DFT results

[r2SCAN+rVV10] CsLiMn2Sb2 (P4mm): average volume per atom = 29.9 Å^3/atom
[PBE] La2Pd2Pb (P4/mbm, no. 127): average volume per atom = 25.7 Å^3/atom [measured: volume 24.87 Å³/atom (diffraction)]
[r2SCAN] BaCo2P4 (I4/mmm, no. 139): average volume per atom = 17.2 Å^3/atom
[r2SCAN] ScVGe (I4/mmm): density = 5.48 g/cm³, atomisation energy per atom = 4.85 eV per atom, DOS(E_F) = 0.64 per eV per atom
[PBE] MgVH4 (R-3m): maximum atomic magnetic moment μ_max = 0.68 Bohr magnetons, saturation magnetization = 0.26 T, abs(P(E_F)) = 22 %, E(lowest non-FM order) − E(FM) = 1 meV per magnetic atom
[r2SCAN] RbMo3As3 (P63/m) (remark: the magnetic order is undecided): magnetic moment per atom = 0.07 Bohr magnetons per atom
[HSE06] Cs2LiGaF6 (P-3m1): magnetic moment per atom = 0.00 Bohr magnetons per atom
[r2SCAN] Eu4PdPt3 (Pmm2): magnetic moment per atom = 3.45 Bohr magnetons per atom